Simulation summary

Rb2LiAlCl6 (Fm-3m) by GGA-PBEsol → static dielectric constant 11
monoclinic ordered Sr0.5Ca0.5PbTe0.5S1.5 (Pm) by r²SCAN → static dielectric constant 32
monoclinic K2NaH2F (Cm), -1.2% (001) biaxial strain by GGA-PBEsol → static dielectric constant 17
rhombohedral ordered AlAs0.4P0.6 (R3m) by r²SCAN → static dielectric constant 10
monoclinic BeCuGaS3 (Cm) by GGA-PBEsol → static dielectric constant 10
monoclinic MgY2F8 (C2/m), +3% uniaxial deformation along [010], cell otherwise fixed by GGA-PBEsol → static dielectric constant 10
orthorhombic Ba2Sr2SbBr5 (Immm) by r²SCAN → static dielectric constant 8
K2GaAlO4 (P2/m) by GGA-PBEsol → static dielectric constant 11
tetragonal BeAg2GeS4 (I-4), +1.12% shear, axes [110] and [001] by r²SCAN → static dielectric constant 9
Na2Li2SrP2 (R-3m) by GGA-PBEsol (remark: doubtful) → static dielectric constant 16
thortveitite-type Sc2Si2O7, +2.4% equibiaxial strain in (001), other strain components zero by r²SCAN → static dielectric constant 11
SrCO3 (R3m), +1% uniaxial strain along [1-100] by r²SCAN → static dielectric constant 8 [lab value: unstrained SrCO3 (Pnma): static permittivity 8.85]
triclinic ordered PtI0.5Br1.5 (P1) by GGA-PBEsol (remark: doubtful) → static dielectric constant 10
RbPbIrH6 (P3m1), on the lattice of KPbIrH6 by GGA-PBEsol → static dielectric constant 22
orthorhombic ordered Cd0.25Zn0.75Se0.25Te0.75 (Amm2), +0.5% (010) biaxial strain by r²SCAN → static dielectric constant 11
KAsF4 (C2) by r²SCAN → static dielectric constant 6
monoclinic Rb2CP2 (C2/m) by r²SCAN → static dielectric constant 7
monoclinic BaSnS2 (Pm) by GGA-PBEsol (remark: doubtful) → static dielectric constant 22
tetragonal Sr4SbBiO (I4mm) by GGA-PBEsol (remark: doubtful: two programs disagree under PBEsol) → static dielectric constant 20
rhombohedral ordered In0.5GaAl0.5O3 (R-3) by r2SCAN+D3(BJ)-ATM → static dielectric constant 13
trigonal Ca2PbS3 (P-3m1) by GGA-PBEsol → static dielectric constant 21
pyrochlore Y2Hf2O7 by r²SCAN → static dielectric constant 36
MgZnHgO3 (P2/m), -1% uniaxial strain along [001] by r²SCAN → static dielectric constant 14
Hf3N4 (C2/m) by r²SCAN → static dielectric constant 43 [lab value: Hf3N4 (amorphous): static permittivity 30 (film, grown by atomic layer deposition)]
pyrite-type CoPS by PBEsol+U → static dielectric constant 21
tetragonal Cd2MgSTe2 (I-4m2) by GGA-PBEsol (remark: doubtful) → static dielectric constant 10
tetragonal CaWO4 (I41/a), +0.75% shear, axes [001] and [110] by r²SCAN → static dielectric constant 10 [lab value: unstrained CaWO4 (I41/a): static permittivity 10.7 (powder, microwave permittivity measurement)]
tetragonal LaPO4 (I41/a), keeping the LaAsO4 lattice by r2SCAN+D3(BJ)-ATM → static dielectric constant 22 [lab value: unstrained LaPO4 (P21/c): static permittivity 11.1 (ceramic, microwave frequency)]
rhombohedral NaLuS2 (R-3m), -1.5% (0001) biaxial strain by r²SCAN → static dielectric constant 12
Pt2Br5ClI2 (Cm) by r2SCAN+D3(BJ) (remark: doubtful) → static dielectric constant 13
tetragonal Rb4TlF5 (I4) by r²SCAN → static dielectric constant 10
tetragonal ordered Al2CS0.5Se0.5 (I-4), +3.6% shear, axes [100] and [001] by r²SCAN → static dielectric constant 10